| Compound | Symmetry | System | Method | Remark | Result | experiment |
|---|---|---|---|---|---|---|
| orthorhombic ordered Hf0.25Zr0.75O2 | Pmm2 | -3% biaxial strain parallel to (001), zero out-of-plane strain | PBEsol | - | mean distance to the nearest neighbour 2.046 Å; shortest distance from O to its first shell of neighbours 2.037 Å; longest distance from O to its first shell of neighbours 2.593 Å | - |
| WO3 | Pm-3m | -1% biaxial strain in the (001) plane | PBEsol | - | density 7.141 g/cm³; mean distance to the nearest neighbour 1.887 Å; shortest distance from W to its first shell of neighbours 1.882 Å; longest distance from W to its first shell of neighbours 1.903 Å; strain normal to the (001) plane 0.146 % | unstrained WO3 (P21/c): density = 7.16 g/cm³ (specific gravity) |
| CoNiO4 | - | sheet | LDA | - | net magnetic moment 0.2 μB per atom | - |
| hexagonal MnTe (manganese telluride) | P63/mmc | (0001) plane strained biaxially by -1% | AM05 | - | volume 21 Å³ per atom | unstrained MnTe (Fm-3m): volume = 26.73 Å³/atom (diffraction) |
| orthorhombic MgGeO2 | Cmc21 | - | SevenNet-l3i5 (machine-learned potential) | - | formation energy -1.7 eV per atom | - |
| orthorhombic V-W compound VW | Cmmm | - | PW91 | doubtful: it includes the strain energy of another functional's geometry | formation energy -0.1 eV per atom | - |
| monoclinic Ga-Al compound GaAl2 | C2/c | under an applied pressure of 12 GPa | PBE | - | density of states within about 0.2 eV of the Fermi level 0.351 states/eV per atom | - |
| hexagonal NbScAs2Cl2 | P-6m2 | - | MS2 | - | density of states within about 0.2 eV of the Fermi level 0.627 states/eV per atom | - |
| BaCaTi2O6 | Fm-3m | - | PBE | - | volume 12 Å³ per atom | - |
| hexagonal WSnTe4 (tungsten tin telluride) | P-6m2 | - | vdW-DF-cx | - | volume 28 Å³ per atom | - |
| tetragonal Lu-In-Ga compound LuIn2Ga | P4/mmm | - | PBE+D3(BJ) | - | volume 22 Å³ per atom | - |
| orthorhombic Pb3ZrTi2O9 (lead zirconium titanium oxide) | Pmm2 | - | PBEsol | - | volume 13 Å³ per atom | - |